EAM (force field) predicts that CoNi intermetallic (space group P6̄m2) has a V/N of 11.0 Å³/atom.
DFT-PBEsol predicts that CaNi₂P₄ (calcium nickel phosphide) (space group Fddd) has a V/N of 15.9 Å³/atom.
PET-MAD-S 1.6+D3(BJ) (machine-learned potential) predicts that CaFAt (space group P4/nmm) has a V/N of 25.9 Å³/atom.
hybrid DFT (HSE06) gives K₂PtH₄ (potassium platinum hydride) (space group P4₂/mnm) a V/N of 18.5 Å³/atom.
DFT-PBEsol predicts that AgGaTe₂ (silver gallium telluride) (space group P4̄m2) has a V/N of 29.9 Å³/atom. In the lab, AgGaTe2 (I-42d) shows a volume of 29.51 Å³/atom (diffraction).
DFT-PBEsol predicts that V₂AuS₄ (vanadium gold sulfide) (space group Imm2) has a V/N of 18.2 Å³/atom.
DFT-PBEsol gives B19 WIr a V/N of 14.7 Å³/atom. Experiment gives it a volume of 14.78 Å³/atom (diffraction).
DFT-PBEsol predicts that TaNbC₂ (tantalum niobium carbide) (space group R3m) has a V/N of 11.2 Å³/atom.